DFT results

r2SCAN+rVV10 gives W2Co3PtNi2 [#25] a density of states within about 0.2 eV of the Fermi level of 0.721 states/eV per atom.

rMS-RPBEl predicts that AgCu2GaTe4 [#121] ((001) in-plane biaxial strain of +2%) has a density of states within about 0.2 eV of the Fermi level of 0.587 states/eV per atom.

DFT-r2SCAN gives Fe2AlB2 MAB phase (+2.4% axial strain in the [100] direction) a density of states within about 0.2 eV of the Fermi level of 0.154 states/eV per atom, a spin polarisation near the Fermi level of 53.57 %, a largest spin moment on one atom of 1.606 μB, an energy relative to the unstrained cell of 6.347 meV/atom and a uniaxial stress, positive in tension of 9.282 GPa. When unstrained Fe2AlB2 (orthorhombic Fe2AlB2 type, Cmmm) is measured, the ordered moment is 1 μB (powder, for Fe, magnetometry).

DFT-r2SCAN gives Co2BiCu2In [#156] a density of states within about 0.2 eV of the Fermi level of 0.529 states/eV per atom, a spin polarisation near the Fermi level of -35.96 % and a largest spin moment on one atom of 1.594 μB.

HSEsol predicts that FeNiCu2 [#119] has a density of states within about 0.2 eV of the Fermi level of 0.163 states/eV per atom, a spin polarisation near the Fermi level of 35.02 % and a largest spin moment on one atom of 3.480 μB.

AM05 gives LaFeAl2O6 [#123] (remark: not the ground state) a density of states within about 0.2 eV of the Fermi level of 0.120 states/eV per atom, a spin polarisation near the Fermi level of -86.03 % and a largest spin moment on one atom of 3.914 μB.

OFR2 gives V6WMo [#123] a density of states within about 0.2 eV of the Fermi level of 1.465 states/eV per atom.

PBEsol+SOC predicts that NbBAsO [#129] has a density of states within about 0.2 eV of the Fermi level of 0.499 states/eV per atom.

DFT-r2SCAN gives NbCo2Ir [#225] (fixed NbCo2Al cell) a density of states within about 0.2 eV of the Fermi level of 1.123 states/eV per atom, a mean Fermi velocity of 3.129 10⁵ m/s, a spin polarisation near the Fermi level of -11.59 % and a largest spin moment on one atom of 1.859 μB.

DFT-PBEsol predicts that Mn2FeNi3 [#123] has a density of states within about 0.2 eV of the Fermi level of 1.205 states/eV per atom, a spin polarisation near the Fermi level of 31.84 %, a largest spin moment on one atom of 2.441 μB, a magnetocrystalline anisotropy (positive for an easy axis) of 0.017 meV/atom, a magnetocrystalline anisotropy per volume (positive for an easy axis) of 0.263 MJ/m³ and an orbital moment of the most magnetic element of 0.053 μB.

optB86b-vdW gives MoFeIr2 [#123] (+2.4% axial strain in the [001] direction) a density of states within about 0.2 eV of the Fermi level of 0.755 states/eV per atom, a mean Fermi velocity of 3.997 10⁵ m/s, an energy relative to the unstrained cell of 9.669 meV/atom and a uniaxial stress, positive in tension of 9.486 GPa.

DFT-r2SCAN predicts that Ir3Pt2Al5 [#123] (+2% biaxial (001) strain at constant perpendicular cell length) has a density of states within about 0.2 eV of the Fermi level of 0.249 states/eV per atom, an energy relative to the unstrained cell of 16.93 meV/atom and a mean in-plane stress, positive in tension of 9.168 GPa.

DFT-r2SCAN gives Pt2AgSn4 [R-3m] a density of states within about 0.2 eV of the Fermi level of 0.323 states/eV per atom.

DFT (LDA) predicts that WCu7 [#225] has a density of states within about 0.2 eV of the Fermi level of 1.040 states/eV per atom.

DFT-r2SCAN gives Pd5NiGe4 [#6] (+0.75% axial strain in the [100] direction) a density of states within about 0.2 eV of the Fermi level of 0.195 states/eV per atom, an energy relative to the unstrained cell of 0.244 meV/atom and a uniaxial stress, positive in tension of 0.473 GPa.

DFT-PBEsol predicts that Pb2Cd2STe3 [#12] has a density of states within about 0.2 eV of the Fermi level of 0.101 states/eV per atom.